Simulation summary

In the lab, C (graphene monolayer, P63/mmc) shows a work function of 4.4 eV (monolayer, UPS). Calculations on a sheet of rhombohedral C (R-3m) (2 layers) with rev-vdW-DF2 (remark: doubtful) yield a work function of 4.42 eV.

Calculations on a F-on-O substitution (F<sub>O</sub>) in tetragonal zinc gallium oxide ZnGa<sub>2</sub>O<sub>4</sub> (I4<sub>1</sub>/amd) (1 in 16) with r2SCAN+D3(BJ) yield a theoretical widest gap near the Fermi level of 2.520 eV and a theoretical gap between filled and empty levels of 0.000 eV.

With PBE, we obtain for Li3PSe4 (I-42m) a hole mass (harmonic mean over directions) of 1.052 m_e, a shear modulus (Hill average) of 10.06 GPa, a Young's modulus (Hill average) of 26.92 GPa, an elastic constant C11 of 40.24 GPa and an elastic constant C12 of 20.74 GPa.

Calculations on a Cu-on-Ni substitution (Cu<sub>Ni</sub>) in tetragonal nickel boride Ni<sub>2</sub>B (I4/mcm) (1 in 16) with LDA (remark: doubtful: it includes the strain energy of another functional's geometry) yield a substitution energy of 0.64 eV.

Calculations on a Cu-on-Sn substitution (Cu<sub>Sn</sub>) in cubic tin lead selenide Sn<sub>3</sub>PbSe<sub>4</sub> (Pm-3m) (1 in 12) with PBEsol yield a theoretical gap between filled and empty levels of 0.000 eV.

Calculations on neutral Rb on the K site in rhombohedral ordered Rb0.5K0.5Br0.5I0.5 (R3m) (relative to the pure elements, supercell of 28 atoms) with SevenNet-l3i5 (machine-learned potential) yield a formation energy of 0.00 eV.

Calculations on rhombohedral hafnium zirconium titanium nitride Hf<sub>2</sub>Zr<sub>2</sub>TiN<sub>5</sub> (R-3m) with PBEsol yield a density of states within about 0.4 eV of the Fermi level of 0.341 states/eV per atom.

With r2SCAN, we obtain for a neutral O vacancy (next to 3 Mg and 3 Zn) in Mg5Zn2O7 (C2/m) (56-atom cell, from the pure elements) a formation energy of 5.71 eV.

With RPBE, we obtain for the (100) surface of VNbO4 (I-4m2) (7.7 Å film) a magnetic moment of 0.33 μB/atom.

Calculations on tetragonal barium europium oxide BaEuO<sub>2</sub> (P4/mmm) with r2SCAN yield a magnetic moment of 1.75 μB/atom.

In the lab, bulk CsCl (Pm-3m) shows a band gap of 8.3 eV. With HSE06@PBE, we obtain for the (110) surface of CsCl (Pm-3m) (8.4 Å film) a theoretical smallest direct gap of 5.631 eV.

Experimentally, HfSiO4 (I41/amd) has a formation enthalpy of -2050 kJ/mol (powder, 298 K, drop solution calorimetry). Calculations on cubic HfSiO<sub>4</sub> (F-43m) with MACE-MPA-0 (machine-learned potential) yield a formation energy of -3.19 eV/atom.

With r2SCAN, we obtain for tetragonal potassium tin oxide KSnO<sub>3</sub> (P4mm) a formation energy of -1.34 eV/atom.

Calculations on P substituting for Si in SiC (R3m) (under -1% of biaxial strain in the (111) plane, 1 in 16) with PBE+D3(BJ) (remark: doubtful) yield a net spin moment of the cell of 0.000 μB and a largest spin moment on one atom of 0.000 μB.

Calculations on CuAu-ordered Ga2AsP (P-4m2) with PBE yield a volume of 22.2 Å³/atom.

Calculations on the (111) surface of CoCu3 (Pm-3m) (8.2 Å film) with PBEsol yield a work function of 4.99 eV.

Calculations on an I-on-Se substitution (I<sub>Se</sub>) in trigonal CdBeSeTe (P3m1) (1 in 9) with r2SCAN (remark: doubtful: it includes the strain energy of another functional's geometry) yield a substitution energy of 2.18 eV.

With PBE, we obtain for Hf3ZrO8 (Amm2) a theoretical widest gap near the Fermi level of 4.439 eV and a theoretical gap between filled and empty levels of 4.439 eV.

With PBE, we obtain for the (1 0 0) facet of tetragonal strontium zirconium titanium oxide Sr<sub>2</sub>ZrTiO<sub>6</sub> (I4/m) (11.4 Å film) an ionization potential of 6.03 eV.

Calculations on the (11-20) facet of trigonal GaAlAsSb (P3m1) (4.2 Å film) with PBE+D3(BJ) yield a theoretical smallest direct gap of 1.664 eV.

With PBE, we obtain for the (100) surface of OsSbSe (P21/c) (11.7 Å film) an ionization potential of 4.68 eV.

Calculations on the (1 0 0) facet of orthorhombic nickel silicide NiSi (Pmmn) (7.4 Å film) with PBEsol yield a mean distance to the nearest neighbour of 2.300 Å, a distance between the film's outermost nuclei of 5.899 Å and a shortest distance between two atoms of 2.255 Å.

With LDA, we obtain for monoclinic Bi<sub>4</sub>SeS<sub>4</sub>Te (Cm) an electron effective mass of 0.17 m_e.

With r2SCAN, we obtain for a Zr-on-Ta substitution (Zr<sub>Ta</sub>) in monoclinic tantalum niobium oxide TaNbO<sub>5</sub> (P2/m) (1 in 4) a lattice constant a of 3.866 Å, a lattice constant b of 7.722 Å, a lattice constant c of 6.795 Å, a mean distance from the doped site to its 6 nearest neighbours of 2.084 Å and a change in volume per atom of 1.495 %.

With PBE, we obtain for the (0 0 1) facet of cubic palladium silicide PdSi (P2<sub>1</sub>3) (9.8 Å film) a density of states within about 0.2 eV of the Fermi level of 0.388 states/eV per atom.

With PBE, we obtain for trigonal tantalum vanadium carbide TaVC (P3m1) a density of states within about 0.4 eV of the Fermi level of 0.506 states/eV per atom.

Experimentally, BN (h-BN, P63/mmc) has a band gap of 6.1 eV. With revPBE, we obtain for w-BN (P6<sub>3</sub>mc) a theoretical widest gap near the Fermi level of 5.253 eV and a theoretical gap between filled and empty levels of 5.253 eV.

With WC, we obtain for tetragonal intermetallic TaPtAl<sub>2</sub> (I4/mmm) a density of states within about 0.4 eV of the Fermi level of 0.714 states/eV per atom.

Calculations on rhombohedral Ta<sub>3</sub>CP<sub>2</sub> (R32) with r2SCAN yield an energy of mixing from TaP and TaC in the P-6m2 structure of 189.4 meV/atom.

Calculations on the (1 0 0) facet of orthorhombic Ge<sub>2</sub>Si (Pmn2<sub>1</sub>) (3.9 Å film, hydrogen-capped) with PET-OMAD-S+D3(BJ) (machine-learned potential) yield a surface energy relative to the bulk and H2 molecules of 0.436 J/m².

With PBE, we obtain for hexagonal ordered Si<sub>0.5</sub>Sn<sub>0.5</sub> (P-6m2) a volume of 27.9 Å³/atom.

Calculations on TiV2MoO10 (P4mm) with PBE yield a lattice constant a of 6.683 Å.